PdAs<sub>2</sub> (C2/c) was studied in PET-OMat-S (machine-learned potential) (remark: without LO-TO splitting), where its highest Γ-point phonon frequency equals 249 cm⁻¹.
Within LDA, GeSSe (P3m1) is found to have a G<sub>VRH</sub> of 14.10 GPa, an aggregate Young's modulus Y (VRH) of 37.96 GPa, an elastic stiffness c11 of 93.12 GPa, an elastic stiffness c12 of 62.89 GPa, an elastic stiffness c13 of 25.34 GPa and an elastic stiffness c33 of 33.49 GPa.
Within PBEsol, PdPtSi<sub>2</sub> (Pmn2<sub>1</sub>) (uniaxially strained by -0.5% along [100]) is found to have a volume per atom of 14.7 A^3/atom.
Within SevenNet-l3i5 (machine-learned potential), WTa<sub>3</sub>N<sub>4</sub> (Imm2) (under biaxial strain of -1% in the (010) plane) is found to have a volume per atom of 10.6 A^3/atom.
Within r2SCAN+D3(BJ)-ATM, zinc-blende CdS (F-43m) is found to have an average high-frequency dielectric constant of 5.481, a n<sub>avg</sub> (long-wavelength limit, mean over directions) of 2.341 and a Δn (n<sub>e</sub> − n<sub>o</sub>) of 0.000. Experimentally, it has an electronic permittivity of 5.27 (zincblende) and a refractive index of 2.5 (hawleyite, at 589 nm). Experimentally, CdS (P63mc) has a size of the birefringence of 0.017 (single crystal, at 1400 nm).
Within GLLB-SC, ZrSnS<sub>4</sub> (P3m1) is found to have a direction-averaged hole mass m<sub>h</sub> (harmonic mean) of 1.009 m_0.
Within PBE, AuInO (Cmme) (at a pressure of 12 GPa) is found to have a DOS near E<sub>F</sub> (about ±0.2 eV) of 0.133 states/eV per atom.
Within PBE, ordered Ta<sub>0.5</sub>Nb<sub>0.5</sub>N (C2) is found to have an a of 10.78 Å, a b-axis length of 5.237 Å, a unit-cell edge length c of 5.836 Å, a theoretical density of 10.85 g/cm3, an average nearest-neighbor distance of 2.091 Å and an interaxial angle β in the conventional cell of 122.8 deg.
Within PBEsol, ordered In<sub>0.5</sub>Ga<sub>0.5</sub>P<sub>0.75</sub>As<sub>0.25</sub> (Pmm2) (uniaxially strained by +2% along [100]) is found to have a direction-averaged hole mass m<sub>h</sub> (harmonic mean) of 0.116 m_0, an E(ε) − E(0) of 2.789 meV per atom and an applied uniaxial stress (σ > 0 for tension) of 1.947 GPa.
Within PBEsol, ilmenite-type SnCaO<sub>3</sub> (uniaxially strained by +1% along [0001]) is found to have a volume per atom of 13.5 A^3/atom. When unstrained SnCaO3 (R-3) is measured, the volume is 13.29 Å³/atom (diffraction).
Within MACE-MPA-0+D3(BJ) (machine-learned potential), ordered Na<sub>0.5</sub>Li<sub>0.5</sub>Te<sub>0.25</sub>Se<sub>0.75</sub> (P3m1) is found to have a ΔE<sub>f</sub> of -0.84 eV per atom.
Within HSE06, NaH (Fm-3m) (+1% biaxial strain in the (001) plane) is found to have a calculated bandgap of 4.78 eV.
Within PBEsol, Al<sub>2</sub>ScYO<sub>6</sub> (P2<sub>1</sub>/c) is found to have a direction-averaged hole mass m<sub>h</sub> (harmonic mean) of 1.157 m_0.
ordered Ge<sub>0.25</sub>Si<sub>0.75</sub> (P3m1) (under biaxial strain of -1% in the (10-10) plane) was studied in Tersoff (force field), where its volume per atom equals 20.4 A^3/atom.
Ti<sub>2</sub>SnBaO<sub>6</sub> (P4mm) was studied in SevenNet-0+D3(BJ) (machine-learned potential) (remark: doubtful: it relaxed to a cell whose proportions differ from the given one's by over 8%), where its volume per atom equals 13.0 A^3/atom.
Within PBEsol, Al3As2Sb (Imm2) (remark: without LO-TO splitting) is found to have a highest Γ-point phonon frequency of 350 cm⁻¹.